Computed values

1. rhombohedral aluminium monoxycarbide (R3m, No. 160), (112̄0) facet, 8.1 Å thick film: DFT-PBEsol valence band maximum below the vacuum level 4.90 eV
2. rhombohedral cadmium dichloride (R3̄m, No. 166), sheet, 2 layers thick: vdW-DF-cx valence band maximum below the vacuum level 7.92 eV
3. beta-gallium monosulfide, sheet, 3 layers thick: r²SCAN+D3(BJ) valence band maximum below the vacuum level 6.07 eV; vs experiment: GaS (P63/mmc): ionisation energy = 6.5 eV (ultraviolet photoemission in ultrahigh vacuum)
4. zinc-blende GaN (F-43m), (110) surface, 11.3 Å film: DFT-PBE valence band maximum below the vacuum level 5.79 eV; vs experiment: GaN (P63mc): ionisation energy = 7.5 eV (p-type; sum of electron affinity and band gap)
5. BiSbSeTe₂, sheet: PBEsol+D3(BJ) (remark: doubtful) valence band maximum below the vacuum level 5.14 eV
6. monoclinic ordered Hf₀.₅Zr₀.₅O₂ (P2₁/m, No. 11), (010) facet, 3.6 Å thick film: DFT-PBE valence band maximum below the vacuum level 5.91 eV
7. TlSe (I4/mcm), (101) surface, 10.3 Å film: DFT-PBE (remark: doubtful: the cells may differ in a second way, such as a distortion that only some of them made, so their differences needn't come from the stated change) valence band maximum below the vacuum level 4.89 eV
8. ordered Sn₀.₅Ge₀.₅Te, sheet: DFT-HSE06 (remark: doubtful) valence band maximum below the vacuum level 4.14 eV